Simulation summary

Task: estimate the DFT-PBEsol result for a 2D slab of TiBr₃.
Answer: lattice parameter along the a axis 6.253 Å and thickness between the outermost atoms 2.986 Å

Task: estimate the DFT-r2SCAN result for a neutral Hf vacancy defect (Vac_Hf) in HfZr₂CN₂ (P3m1) (periodic cell with 24 atoms).
Answer: average outward displacement of the defect's nearest neighbors 0.120 Å and largest displacement of a host atom 0.150 Å

Task: estimate the DFT-PBEsol result for the marcasite-type NiSb₂(010) surface (9.4 Å thick layer).
Answer: WF 4.59 eV

Q: What does DFT-PBEsol give for a neutral In-on-Al antisite (site 2 of 4) in In2Al4NAs5 (P3m1) (36-atom cell)?
A: The average outward displacement of the defect's nearest neighbors is 0.139 Å and the largest displacement of a host atom is 0.166 Å.

Q: What does DFT-PBEsol give for the Au₃CuSn₄(100) surface (C2/m) (10.8 Å thick layer) (remark: doubtful)?
A: The near-Fermi-level density of states (DOS, window half-width ≈ 0.2 eV) is 0.479 states/eV per atom.

Task: estimate the DFT-PBEsol result for CoRuSi4 (P4/mmm).
Answer: cell volume per atom 13.6 Å^3/atom

Task: estimate the PET-OMat-S (machine-learned potential) result for the BiSbSeTe₂(010) surface (Cm) (6.4 Å thick layer).
Answer: E_surf 0.26 J/m^2

Q: What does PW91 give for Al on the Hg site (Al_Hg) in HgZn₂S₃ (P6₃mc) (substitution level 1/6)?
A: The substitutional energy is -1.12 eV.

Q: What does DFT-PBEsol give for the (100) surface of MgSb2O6 (P42/mnm) (4.7 Å film)?
A: The valence band maximum below the vacuum level is 8.07 eV.

Task: estimate the DFT-PBEsol result for the CoNi(101̄0) surface (R3̄m) (4.9 Å thick layer).
Answer: E_surf 2.79 J/m^2

Task: estimate the DFT-PBE result for the (100) surface of LiAg3Cl4 (C2/m) (12.8 Å film).
Answer: valence band maximum below the vacuum level 6.07 eV

Q: What does PET-MAD-S 1.6 (machine-learned potential) give for the Fe(001) surface (Fm3̄m) (13.6 Å thick layer)?
A: The E_surf is 3.62 J/m^2.
Experimentally, Fe (phase not stated) has a mean surface energy of 2 J/m² (high temperature, creep of wires).

Q: What does rVV10 give for a neutral Pb interstitial (Pbᵢ) in BaPbTi₂O₆ (P4mm) (30-atom supercell, referenced to the pure elements) (remark: doubtful: it includes the strain energy of another functional's geometry)?
A: The E_form is 8.72 eV.

Task: estimate the DFT-PBEsol result for Si₃Ge₂Sn (P3m1).
Answer: cell volume per atom 23.2 Å^3/atom

Task: estimate the DFT-r2SCAN result for Hf on the Sc site (Hf_Sc) (site 3 of 3) in Sc₅GaN₆ (P3̄m1) (substitution level 1/20) (remark: doubtful).
Answer: substitutional energy -0.31 eV

Q: What does optB86b-vdW give for C substituting for N (site 1 of 2) in β-Si3N4 (P63/m) (1 in 16)?
A: The maximum local spin moment is 0.355 Bohr magnetons.

Q: What does DFT-PBE give for the CaGa₂C₂(110) surface (P2/m) (5.1 Å thick layer)?
A: The mean distance to the closest neighbouring atom is 2.091 Å, the separation of the film's two opposite outermost atomic planes is 2.724 Å and the shortest interatomic distance is 1.922 Å.

Task: estimate the DFT-PBEsol result for a neutral In-on-Al antisite (site 2 of 2) in In2Ga3Al2As7 (P1) (28-atom cell).
Answer: average outward displacement of the defect's nearest neighbors 0.129 Å and largest displacement of a host atom 0.140 Å

Q: What does DFT (LDA) give for a 2D slab of 3R-WS₂ (3L) (remark: doubtful)?
A: The valence band maximum below the vacuum level is 5.07 eV.
In the lab, WS2 (R3m) shows an ionisation energy of 5.74 eV (film, 1 layer).

Task: estimate the DFT (LDA) result for the SnGeO₄(100) surface (Cmmm) (9.8 Å thick layer).
Answer: calculated smallest direct gap 0.338 eV

Task: estimate the r2SCAN+D4 result for the alpha-TeO₂(101) surface (8.1 Å thick layer).
Answer: EA 3.62 eV

Task: estimate the vdW-DF2 result for the pyrite IrO₂(110) surface (6.9 Å thick layer).
Answer: WF 5.25 eV

Q: What does DFT-PBE give for the (10-10) surface of VMoN2 (P-3m1) (9.7 Å film)?
A: The near-Fermi-level density of states (DOS, window half-width ≈ 0.2 eV) is 0.519 states/eV per atom.

Q: What does DFT-PBEsol give for a 2D slab of Hf₂Se₃S?
A: The mean distance to the closest neighbouring atom is 2.605 Å, the thickness between the outermost atoms is 3.189 Å, the lattice parameter along the a axis is 7.361 Å, the mean Se–neighbor distance (3 nearest neighbors) is 2.657 Å and the mean S–neighbor distance (3 nearest neighbors) is 2.538 Å.

Task: estimate the rSCAN result for a neutral Ga-on-As antisite (Ga_As) (site 3 of 3) in Ga₆PAs₃Sb₂ (P1) (24-atom supercell, referenced to the pure elements) (remark: doubtful: it includes the strain energy of another functional's geometry).
Answer: E_form 1.52 eV

Q: What does MACE-MPA-0 (machine-learned potential) give for Ga₂LaYO₆ (R32)?
A: The E_f is -2.81 eV/atom.

Q: What does DFT-PBEsol give for AgInSe2 (P3m1) (remark: without LO-TO splitting)?
A: The ω_max(Γ) is 215 1/cm.
Measurements on AgInSe2 (I-42d) find a highest zone-centre phonon of 219 cm⁻¹ (single crystal, polarised far-infrared reflectivity at room temperature).

Q: What does GFN1-xTB (tight binding) give for NaAg₂Cu₃Cl₆ (P31m)?
A: The average electron effective mass is 0.56 m_e.

Q: What does MACE-MPA-0+D3(BJ) (machine-learned potential) give for SnTi₃O₈ (P3m1)?
A: The cell volume per atom is 25.9 Å^3/atom.

Q: What does DFT (LDA) give for a (0001) slab of Mg₃Sn (thickness of about 10 Å, with substitution of the outermost Mg by In)?
A: The mean distance to the closest neighbouring atom is 3.049 Å, the thickness between the outermost atoms is 8.017 Å and the shortest interatomic distance between a substituted site and the remainder of the film is 3.099 Å.

Task: estimate the RPBE result for the C40 NbSi₂(0001) surface (8.8 Å thick layer) (remark: doubtful: it includes the strain energy of another functional's geometry).
Answer: E_surf 2.08 J/m^2

Task: estimate the PET-MAD-S 1.6 (machine-learned potential) result for the (110) surface of beta-LiAl (Fd-3m) (4.5 Å film).
Answer: E_surf 0.71 J/m^2